Computed values

When cubic RbBr (Pm-3m) (lattice fixed to that of CsBr) is calculated with rSCAN, the theoretical minimum direct band gap is 4.444 eV. As measured, unstrained RbBr (rock salt, Fm-3m) has a band gap of 7.2 eV (mostly low-temperature values).
When 4H-SiC (P6₃mc) ((0001) plane strained biaxially by -1.6%) is calculated with GW (G₀W₀@PBE), the theoretical minimum direct band gap is 4.225 eV. When unstrained SiC (3C, F-43m) is measured, the smallest direct gap is 6.0 eV (298 K).
We ran PBE0@PBE on trigonal GeBi₄Te₇ (P-3m1) and found that its theoretical minimum direct band gap is 1.135 eV. In experiments on it, the band gap is 0.21 eV (powder, temperature dependence of resistivity in the intrinsic region).
When orthorhombic BiPO₄ (Cmcm) ((010) plane strained biaxially by +0.75%) is calculated with LDA, the theoretical minimum direct band gap is 3.981 eV.
When MgO (Fm-3m) (-0.8% biaxial strain in the (111) plane) is calculated with GLLB-SC, the theoretical minimum direct band gap is 8.090 eV. Measurements on unstrained MgO (Fm-3m) find a band gap of 7.8 eV.
When tetragonal Sn₅MgO₆ (P4mm) is calculated with r2SCAN+D3(BJ), the theoretical minimum direct band gap is 1.647 eV.
We ran PBE on Cd5S2SeTe2 (R3m) (+2% biaxial strain in the (0001) plane) (remark: doubtful: the gap is so narrow that the bands may be crossed or inverted) and found that its theoretical minimum direct band gap is 0.060 eV.
We ran PBE+U on hexagonal HgZnS₂ (P6₃mc) (external pressure of 3 GPa) and found that its theoretical minimum direct band gap is 0.611 eV.
We ran GW (G₀W₀@PBE) on B1 AlN and found that its theoretical minimum direct band gap is 7.426 eV. As measured, AlN (F-43m) has a smallest direct gap of 5.93 eV (film, spectroscopic ellipsometry).
We ran HSE03 on rhombohedral Ge₃Si (R-3m) (shear strain of +4.5% between the [11-20] and [1-100] directions) and found that its theoretical minimum direct band gap is 0.636 eV.
We ran r2SCAN on ScGa2N3 (Cm) and found that its theoretical minimum direct band gap is 2.627 eV.
When cubic LiMgAs (F-43m) (+0.75% [001] uniaxial strain) is calculated with GW (G₀W₀@PBE), the theoretical minimum direct band gap is 2.495 eV.
We ran PBE0 on CuPt-ordered Ga2PAs (R3m) and found that its theoretical minimum direct band gap is 2.297 eV. In the lab, GaP0.5As0.5 (alloy, F-43m) shows a smallest direct gap of 2.04 eV (polycrystal, 1e+17 carriers per cm³, 300 K, electroreflectance).
We ran PBEsol on tetragonal Mn₂OS (P-4m2) and found that its theoretical minimum direct band gap is 0.767 eV.
When cubic NaLaSn₂O₆ (Fm-3m) is calculated with HSE06@PBE, the theoretical minimum direct band gap is 3.471 eV.
We ran HSE06 on CdPbO2 (P4mm) and found that its theoretical minimum direct band gap is 2.865 eV.